Calculated properties

PBE predicts that a (010) slab of HfZr2CN2 [Imm2, no. 44] (6.9 Å film) has a work function of 2.55 eV.
PBE+D3 gives a (010) slab of mohite (Cu2SnS3) (11.4 Å film) an ionization energy of 4.91 eV. As measured, Cu2SnS3 (Cc) has an ionisation energy of 5.18 eV (powder, photoemission yield spectroscopy).
PBEsol gives the Bi_Sn defect in Ge7Sn [P3m1, no. 156] (1 in 4) (remark: doubtful) a substitution energy of 0.77 eV.
WC gives the (11-20) surface of PbSnSSe [R3m] (10.5 Å film) a theoretical band gap of 0.42 eV.
MACE-MPA-0 (machine-learned potential) gives the H_i× defect in beta-GaN (32-atom cell, Ga-rich) a formation energy of 1.34 eV.
LDA predicts that the Ni_Co defect in fluorite-type CoSi2 (1 in 8) has a substitution energy of 0.11 eV.
PBEsol predicts that Mg4Cd3O7 [C2/m, no. 12] has a mean electron effective mass of 0.22 m_e.
revPBE predicts that the (110) surface of TiNbRu2 [P4/mmm] (6.5 Å film) (remark: doubtful) has a density of states within about 0.2 eV of the Fermi level of 0.769 states/eV per atom.
PBE predicts that the Ni_Cu× defect in NiCu2 [I4/mmm, no. 139] (27-atom cell) has a mean outward shift of the defect site's first shell of neighbours of -0.009 Å and a largest shift of a host atom of 0.012 Å.
r²SCAN gives the As_S defect (next to 1 Pt and 2 Sn) in a sheet of SnPt2S6 (1 in 18) (remark: doubtful) a net spin moment of the cell of 1 μB and a largest spin moment on one atom of 0.257 μB.
PBEsol gives Hf2TiVO8 [P-1, no. 2] (remark: doubtful) a density of states within about 0.4 eV of the Fermi level of 0.278 states/eV per atom and a spin polarisation near the Fermi level of 96.19 %.
PBE gives a (10-10) slab of ZrTiN2 [R-3m, no. 166] (3.6 Å film) a mean distance to the nearest neighbour of 2.046 Å, a distance between the film's outermost nuclei of 4.029 Å and a shortest distance between two atoms of 1.944 Å.
MS2 gives a sheet of HfSSe [P3m1, no. 156] (5 layers) (remark: doubtful) an ionization energy of 5.86 eV.
r²SCAN predicts that MgAg2 [Cmcm, no. 63] has a density of states within about 0.2 eV of the Fermi level of 0.306 states/eV per atom.
PET-OMat-S (machine-learned potential) gives a neutral P-on-S antisite in ZnGaPS [R3m] (28-atom cell, from the pure elements) a formation energy of 1.47 eV.
PBEsol gives a sheet of VCr2S2Te4 a mean distance to the nearest neighbour of 2.408 Å, a height between the outermost atoms of 3.894 Å, a lattice constant a of 3.268 Å, a lattice constant b of 17.37 Å and a mean distance from S to its 3 nearest neighbours of 2.268 Å.